DFT results

## As4BeSn2Zn (I-4)
DFT (LDA) results
theoretical bandgap energy: 0.3 eV

## (001) Ga5La6Zn surface (Immm), 7.9 Å thick film
HSEsol results
theoretical bandgap energy: 0.0 eV

## (100) Ag2AlBSe4 surface (I-4), 11.5 Å thick film
DFT-r2SCAN results
theoretical bandgap energy: 1.0 eV

## (110) AlAsInSb surface (Pmn21), 15.0 Å thick film
DFT (LDA) results
theoretical bandgap energy: 0.9 eV

## (10-10) IrSrZn2 surface (P63/mmc), 7.4 Å thick film
DFT-r2SCAN results
theoretical bandgap energy: 0.0 eV

## (100) CuMg4Zn surface (I422), 6.5 Å thick film
DFT-r2SCAN results
theoretical bandgap energy: 0.0 eV

## cesium nonachlorodibismuthate (Cs3Bi2Cl9) (P321)
PBEsol+D3 results
theoretical bandgap energy: 3.0 eV
lab value: Cs3Bi2Cl9 (Pnma): optical gap 3.28 eV (spectroscopic ellipsometry)

## Ti3Ru (P4/mmm), (110) surface, 8.6 Å film
DFT-HSE06 results
theoretical bandgap energy: 0.0 eV

## Fe4PtNi, (110) film, about 8 Å thick (on the ordered crystal's own axes)
HSEsol results
theoretical bandgap energy: 0.0 eV

## YZn2Zr, film with its surfaces parallel to the (110) planes, around 7 Å in thickness, indices relative to the ordered structure's axes, outermost Y exchanged for Dy
DFT-PBEsol results
theoretical bandgap energy: 0.0 eV

## PdAuSnBi (P3m1), (11-20) surface, 4.3 Å film
SCAN+rVV10 results
theoretical bandgap energy: 0.0 eV

## (010) Ir5V surface (Cmmm), 11.4 Å thick film
DFT-r2SCAN results
theoretical bandgap energy: 0.0 eV

## Pb3Sn2S4Se (I4mm)
DFT-r2SCAN results
theoretical bandgap energy: 0.1 eV

## Cs2N3Cl (P4/mbm)
DFT-HSE06 results
theoretical bandgap energy: 5.2 eV

## Ti2Ta2N3 (Fmmm)
DFT-HSE06 results
theoretical bandgap energy: 0.0 eV

## O6Ra2TaTl (Fm-3m)
DFT-r2SCAN results
theoretical bandgap energy: 2.6 eV

## GaNi4Y4 (C2/m)
HSEsol results
theoretical bandgap energy: 0.0 eV

## Br6Cd2Sn (C2/m), free-standing 2D crystal, thickness 1 layer
HISS+SOC results
theoretical bandgap energy: 3.9 eV

## Ca3Au3PSb2 (P-62m)
PBEsol+D3 results
theoretical bandgap energy: 0.0 eV

## Ca3Hg2As3P (Cm)
DFT-HSE06 results
theoretical bandgap energy: 0.0 eV

## CrMnAl2, (110) film, about 10 Å thick, with Cd for the outermost Al
DFT-HSE06 results
theoretical bandgap energy: 0.0 eV

## (11-20) Al3As5BGa surface (R3m), 7.8 Å thick film
r2SCAN+D4 results
theoretical bandgap energy: 1.2 eV

## Ba3Sr2CaPd3Ag3 (C2)
HISS results
theoretical bandgap energy: 0.0 eV

## TiIr2Ga (I4/mmm), (100) surface, 4.1 Å film
WC results
theoretical bandgap energy: 0.0 eV

## Li2MgSe4Sn (Pc)
PBE0 results
theoretical bandgap energy: 3.6 eV
lab value: Li2MgSe4Sn (orthorhombic diamond-like, Pmn21): band gap 2.62 eV (powder, 300 K, UV-vis-NIR diffuse reflectance)

## Al2InPo4Tl (I422)
DFT-HSE06 results
theoretical bandgap energy: 0.3 eV

## (110) AgPd2W surface (P4/mmm), 7.9 Å thick film
HSE12s results
theoretical bandgap energy: 0.0 eV

## LaCu2P2 (I4/mmm), (100) surface, 11.6 Å film
HISS results
theoretical bandgap energy: 0.0 eV

## Pb2S3Se3Sn4 (P-3m1)
DFT-PBEsol results
theoretical bandgap energy: 0.0 eV

## (110) BaLa2Zn3 surface (P4/mmm), 8.0 Å thick film
DFT-HSE06 results
theoretical bandgap energy: 0.0 eV

## (100) BeSe2Zn surface (Pmn21), 9.5 Å thick film
DFT-r2SCAN results
theoretical bandgap energy: 2.9 eV

## Hf2TiMoN2 (Amm2), (010) surface, 11.2 Å film
HISS results
theoretical bandgap energy: 0.0 eV